Calculated properties

Fe1 K1 Se2 (C2/c, monoclinic), -1.5% biaxial strain in the (001) plane by SevenNet-0 (machine-learned potential) → strain-induced change in total energy 1.004 meV per atom, average in-plane stress (σ<sub>xx</sub> + σ<sub>yy</sub>)/2 (tensile > 0) -0.377 GPa
potassium nonachlorodimolybdate(III) (K<sub>3</sub>Mo<sub>2</sub>Cl<sub>9</sub>) (P6<sub>3</sub>/mmc, hexagonal), +2.4% biaxial strain in the (0001) plane by MACE-MPA-0+D3(BJ) (machine-learned potential) → atomic volume 27 Å3/atom [experiment: unstrained K3Mo2Cl9 (P63/m): volume = 25.91 Å³/atom (diffraction)]
S2 Se2 Sn1 V1, freestanding sheet by rSCAN (remark: doubtful) → total magnetic moment per atom 0.2 μB/atom
Ni1 Ti2 (Fm-3m, cubic) by AM05 → bulk elastic modulus 137 GPa
Al1 O6 Sc2 Y1 (R3, rhombohedral) by LDA → effective mass of electrons 3.72 mₑ
Br1 Ga1 S1 (Pmmn, orthorhombic) by GGA-PBE (remark: doubtful) → effective mass of electrons 0.69 mₑ
Ga5 N6 Sc1 (Cm, monoclinic) by PET-MAD-S 1.6 (machine-learned potential) → E<sub>f</sub> -0.9 eV per atom
C1 S1 Sc2 (R3m, rhombohedral) by GW (G₀W₀@PBE) → calculated lowest direct bandgap 1.278 eV
C1 Cr1 N1 Ti1 (Cm, monoclinic) by r²SCAN → atomic volume 9 Å3/atom
PbGa2O4 (Cc), -0.75% biaxial strain in the (001) plane by LDA → atomic volume 14 Å3/atom [experiment: unstrained PbGa2O4 (P1): volume = 15.07 Å³/atom (diffraction)]
Br1 Cl1 Li1 Na1 (R3m, rhombohedral), -1.5% biaxial strain in the (0001) plane by PET-OMat-S (machine-learned potential) → atomic volume 22 Å3/atom
In2 N1 P1 (Pmc2<sub>1</sub>, orthorhombic) by GGA-PBEsol → E<sub>f</sub> 0.0 eV per atom
HfZr3O8 (C2/m) by GGA-PBE (remark: doubtful) → effective mass of electrons 0.82 mₑ
rubidium aluminate (RbAlO<sub>2</sub>) (Fd-3m, cubic), +3% biaxial strain in the (110) plane by PET-OMAD-S (machine-learned potential) → atomic volume 17 Å3/atom [experiment: unstrained RbAlO2 (Fd-3m): volume = 15.47 Å³/atom (diffraction)]
Cd3 Mg1 S2 Te2 (P3m1, trigonal) by GGA-PBE → atomic volume 30 Å3/atom
CdZnSn2O6 (R3) by GGA-PBEsol → elastic-constant Debye temperature T<sub>D</sub> 370.2 K
Al3 As1 Ga1 P3 (Cm, monoclinic), -1% biaxial strain in the (001) plane by PET-MAD-S 1.6+D3(BJ) (machine-learned potential) → strain-induced change in total energy 1.858 meV per atom, average in-plane stress (σ<sub>xx</sub> + σ<sub>yy</sub>)/2 (tensile > 0) -1.461 GPa
I2 K2 Na2 O1 (I4/mmm, tetragonal), +1.2% biaxial strain in the (001) plane by GGA-PBEsol → a-axis lattice constant 5.275 Å, cell length c 15.41 Å, D<sub>calc</sub> 3.051 g/cm³, mean NN distance 2.586 Å, shortest Na–neighbor distance in the first coordination shell 2.218 Å, longest center-to-vertex distance in the Na coordination polyhedron 2.218 Å
vanadium nitride (VN) (P6<sub>3</sub>/mmc, hexagonal) by LDA → mean density of states in a window of roughly ±0.2 eV centred on E<sub>F</sub> 0.393 states/eV per atom, Fermi velocity averaged over the Fermi surface 2.832 10⁵ m/s
BaHfZn2 (P4/mmm) by SevenNet-l3i5 (machine-learned potential) (remark: doubtful: it relaxed to a cell whose proportions differ from the given one's by over 8%) → elastic stiffness c44 27.56 GPa, polycrystalline Poisson's ratio ν (Hill average) 0.274, polycrystalline longitudinal sound velocity 3.154 km/s, speed of sound (shear waves, polycrystal) 1.760 km/s, elastic-constant Debye temperature T<sub>D</sub> 200.5 K
silicon diselenide (SiSe<sub>2</sub>) (P4<sub>2</sub>/mnm, tetragonal) by LDA (remark: doubtful: it includes the strain energy of another functional's geometry) → energy difference ΔE with respect to the P6222 phase -28.89 meV per atom
LiMg7 (P-6m2), +1% biaxial strain in the (0001) plane by GGA-PBEsol → a-axis lattice constant 6.405 Å, cell length c 5.041 Å, D<sub>calc</sub> 1.642 g/cm³, mean NN distance 3.120 Å, shortest Li–neighbor distance in the first coordination shell 3.111 Å, longest center-to-vertex distance in the Li coordination polyhedron 3.202 Å
filled skutterudite LaFe<sub>4</sub>Sb<sub>12</sub>, +2.25% biaxial strain in the (111) plane by GGA-PBEsol → atomic volume 22 Å3/atom
InGaN2 (P3m1) by GW (G₀W₀@PBE) → calculated lowest direct bandgap 0.758 eV [experiment: In0.5Ga0.5N (alloy, wurtzite, P63mc): band gap = 1.75 eV (film, 295 K, optical absorption)]